Simulation summary

| Formula | Space group | System | experiment | Functional | Remark | Result |
|---|---|---|---|---|---|---|
| WTiO4 | Cmmm | +0.75% uniaxial strain along [001] | - | LDA | - | cell length a 6.558 Å; lattice parameter b 6.774 Å; lattice constant c 2.836 Å; density 7.796 g/cm³; mean nearest-neighbour distance 1.953 Å; minimum distance from W to its nearest neighbors 1.940 Å |
| cubic perovskite lanthanum chromium oxide | - | - | a = 3.9 Å (diffraction); LaCrO3 (perovskite, Pnma): density 6.74 g/cm³ | PBE | not the ground state | cell length a 3.898 Å; density 6.698 g/cm³; mean nearest-neighbour distance 2.110 Å; closest interatomic contact involving chromium 1.949 Å |
| NaLiH2 | P4/mmm | +2% biaxial strain in the (001) plane | - | PBEsol | - | cell length a 3.220 Å; lattice constant c 4.411 Å; density 1.160 g/cm³; mean nearest-neighbour distance 2.206 Å; minimum distance from H to its nearest neighbors 2.206 Å; maximum distance from H to its first-shell neighbors 2.277 Å |
| TaWS4 | - | nanosheet | - | PBE | - | cell length a 3.272 Å; lattice parameter b 5.685 Å; mean nearest-neighbour distance 2.436 Å; thickness between the outermost atoms 3.134 Å |
| AgAuNi4Sn4 | Pm | -1.2% uniaxial strain along [010] | - | LDA | - | cell length a 5.254 Å; lattice parameter b 4.163 Å; lattice constant c 7.353 Å; density 10.47 g/cm³; mean nearest-neighbour distance 2.543 Å; minimum distance from Ni to its nearest neighbors 2.454 Å |
| TiTaAl4 | Imma | +0.8% biaxial strain in the (100) plane | - | PBEsol | - | cell length a 3.907 Å; lattice parameter b 3.965 Å; lattice constant c 24.55 Å; density 5.881 g/cm³; mean nearest-neighbour distance 2.716 Å; minimum distance from Ta to its nearest neighbors 2.738 Å |
| Hf4Ti3N7 | C2/m | -2% uniaxial strain along [010] | - | r2SCAN | - | cell length a 13.70 Å; lattice parameter b 3.054 Å; lattice constant c 7.701 Å; density 10.62 g/cm³; mean nearest-neighbour distance 2.162 Å; minimum distance from Ti to its nearest neighbors 2.147 Å |
| CdZnCl4 | I-4 | - | - | PBEsol | - | cell length a 5.633 Å; lattice constant c 10.52 Å; density 3.180 g/cm³; mean nearest-neighbour distance 2.298 Å |
| Si5Ge3 | P-43m | at 1 GPa | - | PBEsol | - | cell length a 5.491 Å; density 3.594 g/cm³; mean nearest-neighbour distance 2.366 Å; minimum distance from Si to its nearest neighbors 2.354 Å; maximum distance from Si to its first-shell neighbors 2.386 Å; relative change in volume ΔV/V_0 -1.135 % |
| Ga7AlAs8 | P-4m2 | - | - | PBEsol | - | cell length a 4.008 Å; lattice constant c 22.59 Å; density 5.101 g/cm³; mean nearest-neighbour distance 2.451 Å |
| Ge2SiN4 | Pm | - | - | LDA | - | cell length a 7.853 Å; lattice parameter b 3.007 Å; lattice constant c 7.864 Å; density 4.727 g/cm³; mean nearest-neighbour distance 1.775 Å; angle between the a and c axes of the conventional cell 119.8 deg |
| TbNi2Sb2 | P4/nmm | - | - | PBE | - | cell length a 4.409 Å; lattice constant c 10.03 Å |